Simulation summary

| compound | symmetry | case | experiment | method | remark | result |
|---|---|---|---|---|---|---|
| NbIr7 | Fm-3m | Ir-site Ag (next to 12 Ir), 1-in-28 replacement | - | r²SCAN+SOC | doubtful: it includes the strain energy of another functional's geometry | ΔE_sub 1.13 eV |
| Ca4BiTe2I(100) surface | I4/mmm | slab thickness = 12.7 Å | - | DFT-LDA | - | ionization potential 4.50 eV |
| In7AlSb8 | P1 | In-site Mg (site 7 of 7), 1-in-14 replacement | - | r2SCAN meta-GGA | doubtful | ΔE_sub -0.03 eV |
| InAl2P3 | Cc | - | - | GFN1-xTB (tight binding) | - | G_VRH 32.39 GPa; E_VRH 84.09 GPa; ν (Hill average) 0.298; estimated Vickers hardness (empirical correlation) 4.891 GPa; polycrystalline longitudinal elastic wave velocity v_l 5.975 km s⁻¹; transverse elastic wave velocity in the polycrystal 3.204 km s⁻¹ |
| SrLaFeSnO6 | Pc | neutral antisite Sn on the Sr sublattice, 40-atom supercell | - | HSE06 hybrid DFT | not the ground state | computed largest energy gap near the Fermi level 2.538 eV; computed E_LUMO − E_HOMO 2.538 eV; net spin magnetisation per cell 20 μ_B; max. atomic spin moment m_s 4.178 μ_B |
| Al2Ge2O7 | P2_1/m | Ge-site Si (site 1 of 2), 1-in-8 replacement | - | r2SCAN meta-GGA | - | computed largest energy gap near the Fermi level 3.928 eV; computed E_LUMO − E_HOMO 3.928 eV |
| CdZnS2(110) surface | Pmn2_1 | slab thickness = 3.4 Å | - | r²SCAN+rVV10+SOC | - | conduction band minimum below the vacuum level 3.37 eV |
| Mo6Cr7(10-11) surface | R-3m | slab thickness = 8.2 Å | - | r2SCAN meta-GGA | - | computed band gap E_g 0.00 eV |
| BaPt3(11-20) surface | R-3m | slab thickness = 6.8 Å | - | HSEsol+SOC | - | computed band gap E_g 0.00 eV |
| CoGa5 | I4/mcm | Ga-site Al (2-fold site), 1-in-20 replacement | - | r²SCAN+rVV10+SOC | doubtful: it includes the strain energy of another functional's geometry | ΔE_sub -0.21 eV |
| HgZn3Se2Te2 | R3m | Se-site As (next to 1 Hg and 3 Zn), As doping level: 12.5% | - | r²SCAN+rVV10 | doubtful: the moment doesn't fit the electron count, so bands are partly filled on this k-mesh | net spin magnetisation per cell 0.556 μ_B; max. atomic spin moment m_s 0.083 μ_B |
| WTe2 | - | Te-site Se in a sheet, Se doping level: 4.17% | - | DFT (PBEsol) | - | ionization potential 4.78 eV |
| Cr2CoC(010) surface | Pnma | slab thickness = 9.7 Å | - | PBEsol+DMFT | - | maximum dynamically screened moment of a d shell in the paramagnetic state 2.077 μ_B; largest unscreened (instantaneous) d-shell local moment 2.817 μ_B |
| La2Ir4GeAs3 | P-4m2 | neutral interstitial As, 30-atom supercell, referenced to the pure elements | - | DFT (PBEsol) | - | defect formation enthalpy ΔH_f 3.21 eV |
| Ti4GaN2 | Cmcm | Ge substituting for Ga, 1 in 6 | - | SevenNet-0 (machine-learned potential) | - | ΔE_sub -0.49 eV |
| TiNi2CuAl2 | Amm2 | - | - | r²SCAN+rVV10 | doubtful: it includes the strain energy of another functional's geometry | E_f -0.42 eV per atom |
| MgAl2O4 | I4_1/amd | Mg-site Cd, 1-in-4 replacement | - | HSE06 hybrid DFT | - | computed largest energy gap near the Fermi level 6.005 eV; computed E_LUMO − E_HOMO 6.005 eV |
| PbGeI4 | C2/m | sheet, 3 layers | - | r²SCAN+rVV10 | doubtful | directionally averaged hole effective mass (harmonic mean) 0.821 m0 |
| Zr3N2(010) surface | Immm | slab thickness = 9.0 Å | - | HISS | - | density of states within about 0.2 eV of the Fermi energy 0.270 states/eV per atom |
| UPdGa(10-10) surface | P-62m | slab thickness = 5.9 Å | - | DFT-LDA | - | total magnetic moment per atom 0.90 μB per atom |
| LiLuNiGe(110) surface | F-43m | slab thickness = 8.7 Å | - | HSE06 hybrid DFT | doubtful | WF 2.35 eV |
| NaCa3RuO6 | R-3c | Ru-site Mn, 1-in-4 replacement | - | vdW-DF2 | not the ground state; doubtful: it includes the strain energy of another functional's geometry | ΔE_sub -1.69 eV |
| IrIn3(010) surface | Pnma | slab thickness = 12.5 Å | bulk IrIn3 (P42/mnm): band gap = 0 eV (metallic, no gap) | HSE06 hybrid DFT | - | computed band gap E_g 0.00 eV |
| BaAlGeF | P4/nmm | neutral Cu interstitial, 32-atom cell | - | SCAN+rVV10 | doubtful | net spin magnetisation per cell 0.333 μ_B; max. atomic spin moment m_s 0.038 μ_B |